Computed values

When a (100)-oriented film of In2Te (~9 Å thick, outermost In replaced by Tl) is calculated with LDA, the E_vac − EF is 3.86 eV.
We ran r2SCAN on a neutral Pd vacancy (next to 2 Ga, 2 Ge and 7 Pd) in Pd8Ga2Ge [Immm] (33-atom cell) and found that its near-Fermi-level density of states (DOS, window half-width ≈ 0.4 eV) is 0.376 states/eV per atom.
When the (10-11) μ-phase Ta6Ni7 surface (12.3-Å-thick slab) is calculated with r2SCAN, the mean nearest-neighbour distance is 2.507 angstrom, the distance between the top and bottom atomic planes of the slab is 11.59 angstrom and the minimum interatomic distance is 2.368 angstrom.
When the point defect Au_{Ge} in α-germanium telluride (1 out of 16) is calculated with HSE06, the calculated widest band gap in the vicinity of the Fermi level is 0.760 eV and the calculated HOMO-LUMO gap is 0.000 eV. When undoped GeTe (R3m) is measured, the optical gap is 0.5 eV.
When Rb2SrSnTe4 [I-42m, no. 121] is calculated with PBEsol, the effective mass of electrons is 0.36 mₑ.
We ran vdW-DF-C09 on a (100) film of TiCo2Al (about 9 Å thick (on the ordered crystal's own axes), with Ga for the outermost Al) and found that its spin polarization near the Fermi level is -19.80 % and its largest local spin magnetic moment μ_spin is 0.992 μB.
When the point defect Zn_{Al} (site 2 of 2) in In3Al2As2Sb3 [Cm, no. 8] (1 out of 6) is calculated with PET-OMat-S (machine-learned potential), the energy of substitution is 0.28 eV.
We ran r2SCAN on Pt2Fe2NiSi2 [Cm, no. 8] and found that its average distance d_avg from Ni to the 12 nearest atoms is 2.628 angstrom and its average distance d_avg from Fe to the 12 nearest atoms is 2.647 angstrom.
We ran r2SCAN on the (001) surface of FeZn2 [Cmcm] (10.5 Å film) and found that its net magnetic moment μ is 0.89 μ_B/atom.
We ran r2SCAN on the (100) tetragonal CePdAl3 surface (10.6-Å-thick slab) and found that its surface energy per unit area is 1.49 J/m2.
When a neutral Al vacancy (3-fold site) in LuAl3C3 [P63/mmc] (56-atom cell) is calculated with r2SCAN, the avg. 1NN radial relaxation around the defect (+ outward, − inward) is 0.095 angstrom and the largest displacement of a host atom is 0.095 angstrom.
We ran HSE06 on the (010) surface of BaV2O6 (barium metavanadate) [C2/m, no. 12] (3.7-Å-thick slab) (remark: doubtful: it includes the strain energy of another functional's geometry) and found that its surface energy per unit area is 0.24 J/m2.
We ran r2SCAN+SOC on the (101) Ta3W4 surface [I4/mmm, no. 139] (9.5-Å-thick slab) and found that its E_vac − EF is 4.09 eV.
When La substituting for Hf in 1T-HfTe2 [P-3m1] (1 in 9) is calculated with rev-vdW-DF2, the near-Fermi-level density of states (DOS, window half-width ≈ 0.4 eV) is 0.258 states/eV per atom.
When CeAl [Cmcm, no. 63] is calculated with MVS, the near-Fermi-level density of states (DOS, window half-width ≈ 0.2 eV) is 1.663 states/eV per atom, the spin polarization near the Fermi level is 64.22 % and the largest local spin magnetic moment μ_spin is 0.879 μB. In experiments on it, the ordered moment is 1.72 μB (for Ce, by neutron scattering, on a polycrystal).
We ran MGGAC on the (110) CaPb surface [P4/mmm, no. 123] (12.6-Å-thick slab) (remark: doubtful) and found that its near-Fermi-level density of states (DOS, window half-width ≈ 0.2 eV) is 0.555 states/eV per atom.